First-principles data

HfTiN2 (P-3m1) was studied in DFT (PBEsol), where its single-crystal elastic constant C33 equals 608.1 GPa, its single-crystal elastic constant C44 equals 101.1 GPa, its isotropic Poisson ratio (VRH) equals 0.266, its longitudinal sound velocity v$_l$ (polycrystalline) equals 6.924 km s⁻¹, its aggregate shear-wave velocity V$_S$ equals 3.912 km s⁻¹ and its θ$_D$^el equals 593.4 K. Within DFT-LDA, rhombohedral Sc$_2$MgS$_4$ (R3m) is found to have an average volume per atom of 21.7 Å³/atom. Measurements on Sc2MgS4 (Fd-3m) find a volume of 21.43 Å³/atom (diffraction). TiAu5 (P-62m) was studied in revTPSS, where its average volume per atom equals 16.7 Å³/atom. tetragonal scandium arsenate (I4$_1$/a) was studied in mBJ, where its theoretical energy gap equals 5.04 eV. Within rev-vdW-DF2, SrAg2GaZn (Imm2) is found to have an average volume per atom of 21.9 Å³/atom. Cd2Zr3O8 (C2/m) (-2.4% uniaxial strain along [001], other dimensions held) was studied in r2SCAN meta-GGA (remark: without LO-TO splitting), where its highest optical phonon frequency at Γ equals 676 1/cm. Within r2SCAN meta-GGA, face-centered cubic ruthenium is found to have an average volume per atom of 13.6 Å³/atom. Measurements on Ru (P63/mmc) find a volume of 13.55 Å³/atom (diffraction). rhombohedral Ba$_2$CuO$_2$F (R-3m) ((0001) plane strained biaxially by -1%) was studied in r2SCAN meta-GGA, where its out-of-plane strain normal to (0001) equals 1.589 %. Within TASK, spinel MnV$_2$O$_4$ (fixed ZnV$_2$O$_4$ cell) is found to have an electronic density of states near the Fermi level (within about 0.4 eV) of 0.618 states/eV per atom, a spin polarization around the Fermi energy of 100 % and a largest atomic spin magnetic moment of 4.515 Bohr magnetons. As measured, MnV2O4 (Fd-3m) has an ordered moment of 4.2 μB (for Mn, roughly, at 5 K, by neutron diffraction, on a powder). orthorhombic ditungsten carbide (Pnnm) was studied in DFT (PBEsol), where its electronic density of states near the Fermi level (within about 0.2 eV) equals 0.501 states/eV per atom, its Drude ħω_p (rms average over x, y and z) equals 6.340 eV and its ρ × λ (directional average) equals 7.915 10⁻¹⁶ Ω m². Within HSE06 hybrid DFT, orthorhombic Sr$_2$Al$_3$ (Fdd2) (fixed Ca$_2$Al$_3$ cell) is found to have a theoretical energy gap of 0.00 eV. Ba2AlGa3Se8 (Pm) was studied in PET-OMat-S (machine-learned potential), where its Hill shear modulus equals 13.82 GPa, its Young's modulus (Voigt–Reuss–Hill average) equals 35.06 GPa, its max. Γ phonon freq. (computed cell) equals 372.3 1/cm, its mixing energy relative to BaGa$_2$Se$_4$ and BaAl$_2$Se$_4$ in the Cccm structure equals 0.707 meV atom⁻¹, its isotropic Poisson ratio (VRH) equals 0.268 and its longitudinal sound velocity v$_l$ (polycrystalline) equals 3.127 km s⁻¹. rhombohedral Cd$_2$HgBe$_2$S$_5$ (R3m) was studied in r2SCAN meta-GGA, where its ΔE$_f$ equals -0.72 eV per atom. Within BEEF-vdW, SrMo2Si2C (P4/mmm) is found to have an average volume per atom of 16.7 Å³/atom. tetragonal BeMgSe$_2$ (I-42d) was studied in DFT-LDA, where its ΔE$_f$ equals -1.00 eV per atom. Within HSE06 hybrid DFT, MnPtCu2 (I4/mmm) is found to have an average volume per atom of 13.7 Å³/atom.